Calculated properties

Within hybrid DFT (HSE06), InGa5B2Sb8 in R3m (-1% uniaxial strain along [11-20]) is found to have a calculated energy band gap of 0.00 eV.
Within WC, L12 FePd3 (at 10 GPa) is found to have a calculated energy band gap of 0.00 eV. As measured, FePd3 (Pm-3m) at ambient pressure has a band gap of 0 eV (a metal, no gap).
Within DFT (r2SCAN), Mg4TaNbN6 in C2 is found to have a calculated energy band gap of 1.34 eV.
L21 MnPd2Ge was studied in DFT (r2SCAN), where its calculated energy band gap equals 0.00 eV.
AlB2-type CaSi2 in P6/mmm was studied in r²SCAN+SOC, where its calculated energy band gap equals 0.00 eV. When CaSi2 (3-layer polytype, R-3m) is measured, the band gap is 0 eV (metallic, no gap).
Within DFT (r2SCAN), ordered ZnTe0.5Se0.5 in Cm, no. 8 (+2.4% biaxial strain in the (001) plane) is found to have a calculated energy band gap of 1.64 eV. As measured, unstrained ZnTe0.5Se0.5 (alloy, F-43m) has a band gap of 2.12 eV.
Within hybrid DFT (HSE06), ordered Si0.5Sn0.5 in Imm2, no. 44 (at 4 GPa) is found to have a calculated energy band gap of 0.44 eV.
K2CdBr2Cl2 in C2/m, no. 12 (-2.25% biaxial strain in the (001) plane, other dimensions held) was studied in hybrid DFT (HSE06), where its calculated energy band gap equals 4.60 eV.
Sn2Cl3Br in Cmcm was studied in DFT (r2SCAN), where its calculated energy band gap equals 3.05 eV.
Within hybrid DFT (HSE06), In2AlGaB2As6 in P1 (on the lattice of In2AlGaB2P6) is found to have a calculated energy band gap of 0.87 eV.
Within DFT (LDA), Ga4Al4TeSe7 in P3m1, no. 156 (+1% uniaxial strain along [11-20]) is found to have a calculated energy band gap of 0.66 eV.
Cs2Na3AgF6 in C2, no. 5 was studied in hybrid DFT (HSE06), where its calculated energy band gap equals 4.73 eV.
Within DD-r²SCANH, KAlC2O6 in R-3, no. 148 is found to have a calculated energy band gap of 9.38 eV.
ZrNbSb in I4/mmm (-1% biaxial strain in the (100) plane) was studied in hybrid DFT (HSE06), where its calculated energy band gap equals 0.00 eV.
Within DFT (LDA), CdSiF6 in R-3 is found to have a calculated energy band gap of 4.83 eV.
BaZnBO3F in P-6 (+3% biaxial strain in the (11-20) plane, other dimensions held) was studied in hybrid DFT (HSE06), where its calculated energy band gap equals 5.22 eV. Experimentally, unstrained BaZnBO3F (P-6) has an optical gap of 5.56 eV (UV cut-off).